According to DFT-PBE, a silver-for-magnesium substitution (Ag_Mg) in MgB2TiO6 [R-3, No. 148] (1 in every 4 substituted) has an a-axis lattice constant of 4.721 angstrom, a c of 14.92 angstrom, an average of the 6 shortest interatomic distances from the doping site of 2.281 angstrom and a ΔV/V (per-atom volumes) of 2.637 %.
At the DFT-PBE level, Ta substituting for W in HfWO5 [Pmma] (1 in 4) shows an a-axis lattice constant of 7.490 angstrom, a b of 3.871 angstrom, a c of 6.334 angstrom, an average of the 6 shortest interatomic distances from the doping site of 1.985 angstrom and a ΔV/V (per-atom volumes) of 1.457 %.
According to PBE+D3(BJ), SnZrSe4 [C2/m, No. 12] has an a-axis lattice constant of 13.59 angstrom, a b of 3.769 angstrom and a c of 6.693 angstrom.
According to DFT-PBEsol, a copper-for-zirconium substitution (Cu_Zr) in ordered Hf0.5Zr0.5O2 [Pc, No. 7] (1 in every 4 substituted) has an a-axis lattice constant of 5.092 angstrom, a b of 5.132 angstrom, a c of 5.274 angstrom, an average of the 7 shortest interatomic distances from the doping site of 2.134 angstrom and a ΔV/V (per-atom volumes) of -1.141 %.
At the DFT-PBE level, a nickel-for-copper substitution (Ni_Cu) in InCuPI [I212121, No. 24] (1 in every 8 substituted) shows an a-axis lattice constant of 5.823 angstrom, a b of 6.093 angstrom, a c of 12.56 angstrom, an average of the 2 shortest interatomic distances from the doping site of 2.168 angstrom and a ΔV/V (per-atom volumes) of -0.891 %.
At the PBE+D3(BJ) level, a chlorine-for-sulfur substitution (Cl_S) in ordered GaSe0.5S0.5 [P63mc, No. 186] (doped with 25% chlorine and biaxially strained by -1.5% in the (0001) plane) shows an a-axis lattice constant of 3.625 angstrom, a c of 15.92 angstrom, an average of the 3 shortest interatomic distances from the doping site of 2.646 angstrom and a ΔV/V (per-atom volumes) of 0.312 %.
At the DFT (r2SCAN) level, Pt2NbSi3 [Pmc21, No. 26] shows an a-axis lattice constant of 3.555 angstrom, a b of 9.363 angstrom and a c of 5.520 angstrom.
According to DFT-PBEsol, CrLi2F6 [P42/mnm, No. 136] has an a-axis lattice constant of 4.578 angstrom and a c of 8.840 angstrom.
At the DFT-PBEsol level, S substituting for N (next to 1 Ge and 2 Si) in GeSiN2O [Cm] (25% S) shows an a-axis lattice constant of 6.304 angstrom, a b of 9.326 angstrom, a c of 5.131 angstrom, an average of the 3 shortest interatomic distances from the doping site of 2.294 angstrom and a ΔV/V (per-atom volumes) of 16.16 %.
According to DFT (r2SCAN), YScIn2N4 [R-3m] has an a-axis lattice constant of 3.339 angstrom and a c of 31.78 angstrom.
At the r2SCAN+D3(BJ) level, Sb substituting for Se (site 5 of 5) in Pt3SSe5 [Cm] (1 in 15) shows an a-axis lattice constant of 12.14 angstrom, a b of 3.719 angstrom, a c of 8.250 angstrom, an average of the 3 shortest interatomic distances from the doping site of 2.648 angstrom and a ΔV/V (per-atom volumes) of -1.072 %.
According to DFT-PBEsol, a copper-for-magnesium substitution (Cu_Mg) in diopside (calcium magnesium disilicate) (1 in every 4 substituted) has an a-axis lattice constant of 9.812 angstrom, a b of 8.939 angstrom, a c of 5.243 angstrom, an average of the 6 shortest interatomic distances from the doping site of 2.094 angstrom and a ΔV/V (per-atom volumes) of 0.191 %.
According to DFT-PBE, CuK2As [Cmcm, No. 63] has an a-axis lattice constant of 10.14 angstrom, a b of 7.626 angstrom and a c of 5.954 angstrom.
According to DFT (LDA), a tin-for-scandium substitution (Sn_Sc) in Al5ScN6 [R3, No. 146] (1 in every 4 substituted) has an a-axis lattice constant of 5.504 angstrom, a c of 14.94 angstrom, an average of the 4 shortest interatomic distances from the doping site of 2.138 angstrom and a ΔV/V (per-atom volumes) of 1.085 %.
According to DFT-PBEsol, a nitrogen-for-carbon substitution (N_C) in Ti2C (dititanium carbide) [I41/amd, No. 141] (1 in every 8 substituted) has an a-axis lattice constant of 6.028 angstrom, a c of 8.535 angstrom, an average of the 6 shortest interatomic distances from the doping site of 2.065 angstrom and a ΔV/V (per-atom volumes) of -0.664 %.
According to rev-vdW-DF2, Pt3TeSe5 [P31m, No. 157] has an a-axis lattice constant of 6.643 angstrom and a c of 5.039 angstrom.
According to DFT-PBE, a boron-for-phosphorus substitution (B_P) in antifluorite diiridium phosphide (1 in every 8 substituted) has an a-axis lattice constant of 5.562 angstrom, an average of the 8 shortest interatomic distances from the doping site of 2.364 angstrom and a ΔV/V (per-atom volumes) of -1.490 %.
At the DFT-PBEsol level, perovskite potassium metatantalate shows an a-axis lattice constant of 3.990 angstrom, a density of 7.006 g/cc, an average nearest-neighbor distance of 2.160 angstrom and an average distance from Ta to its 6 nearest neighbors of 1.995 angstrom. In experiments on it, a = 3.98 Å (cubic) and the density is 7.012 g/cm³ (cubic perovskite).
According to DFT (r2SCAN), Be4CdS3Se2 [Cm, No. 8] has an a-axis lattice constant of 6.312 angstrom, a b of 3.644 angstrom and a c of 15.42 angstrom.
According to DFT-PBE, TiSiC2 [P3m1, No. 156] has an a-axis lattice constant of 3.211 angstrom, a c of 10.59 angstrom, a density of 3.510 g/cc, an average nearest-neighbor distance of 1.941 angstrom and a shortest interatomic distance d_min of 1.873 angstrom.
At the DFT-PBE level, a nitrogen-for-oxygen substitution (N_O) (site 2 of 5) in ordered Mg0.4Zn0.6O [R3m, No. 160] (1 in every 15 substituted) shows an a-axis lattice constant of 3.269 angstrom, a c of 39.93 angstrom, an average of the 4 shortest interatomic distances from the doping site of 1.984 angstrom and a ΔV/V (per-atom volumes) of 0.132 %.
At the DFT-PBEsol level, zinc-blende tin monocarbide shows an a-axis lattice constant of 5.033 angstrom, a density of 6.812 g/cc, an average nearest-neighbor distance of 2.179 angstrom and an average distance from Sn to its 4 nearest neighbors of 2.179 angstrom.
At the DFT-PBEsol level, a chlorine-for-oxygen substitution (Cl_O) (site 4 of 5) in In2GeSiO7 [Cm, No. 8] (1 in every 21 substituted) shows an a-axis lattice constant of 6.515 angstrom, a b of 8.934 angstrom, a c of 4.934 angstrom, an average distance from the dopant site to its nearest neighbor of 2.199 angstrom and a ΔV/V (per-atom volumes) of 3.274 %.
According to rev-vdW-DF2, orthorhombic germanium(II) sulfide [Pnma, No. 62] has an a-axis lattice constant of 10.57 angstrom, a b of 3.685 angstrom and a c of 4.278 angstrom. Measurements on it find a = 10.494, b = 3.642, c = 4.305 Å (orthorhombic layered, single crystal, 300 K, single-crystal XRD, on the paper's own axes).
According to DFT-PBEsol, body-centered cubic trisilver phosphate has an a-axis lattice constant of 5.972 angstrom, a density of 6.527 g/cc, an average nearest-neighbor distance of 1.856 angstrom and an average distance from P to its 4 nearest neighbors of 1.562 angstrom. In the lab, Ag3PO4 (P-43n) shows a = 6.01 Å (H2_1, diffraction) and a density of 6.37 g/cm³ (cubic, 298 K).
According to DFT-PBEsol, a silicon-for-indium substitution (Si_In) (site 2 of 4) in ordered In0.5Ga0.5N [P3m1, No. 156] (x_Si = 25%) has an a-axis lattice constant of 3.288 angstrom, a c of 21.76 angstrom, an average of the 4 shortest interatomic distances from the doping site of 1.906 angstrom and a ΔV/V (per-atom volumes) of -4.975 %.
According to DFT-PBEsol, TaSiC2 [P-4m2, No. 115] has an a-axis lattice constant of 3.206 angstrom, a c of 4.766 angstrom, a density of 7.900 g/cc, an average nearest-neighbor distance of 1.963 angstrom and an average distance from Ta to its 4 nearest neighbors of 2.073 angstrom.
According to DFT-PBEsol, NiFe4 [Fmmm, No. 69] has an a-axis lattice constant of 2.836 angstrom, a b of 3.904 angstrom, a c of 19.57 angstrom, a density of 8.649 g/cc, an average nearest-neighbor distance of 2.409 angstrom and a shortest interatomic distance d_min of 2.407 angstrom.
At the DFT-PBEsol level, ZnCd2MgS4 [Cm, No. 8] shows an a-axis lattice constant of 14.83 angstrom, a b of 4.002 angstrom, a c of 6.949 angstrom, a density of 4.034 g/cc, an average nearest-neighbor distance of 2.405 angstrom and a β angle of the conventional unit cell of 117.9 degrees.
According to DFT-PBEsol, ZrZn4Sb2As2 [P4/mmm, No. 123] (remark: doubtful: the k-mesh, or the interpolation on it, may be too coarse) has an a-axis lattice constant of 3.933 angstrom and a c of 12.67 angstrom.
At the DFT-PBEsol level, GaAl2PAs2 [P3m1] shows an a-axis lattice constant of 3.963 angstrom and a c of 9.700 angstrom.
At the DFT-PBEsol level, an oxygen-for-nitrogen substitution (O_N) in MoZrN2 [P-6m2, No. 187] (1 in every 18 substituted) shows an a-axis lattice constant of 3.011 angstrom, a c of 5.509 angstrom, an average of the 7 shortest interatomic distances from the doping site of 2.398 angstrom and a ΔV/V (per-atom volumes) of 0.901 %.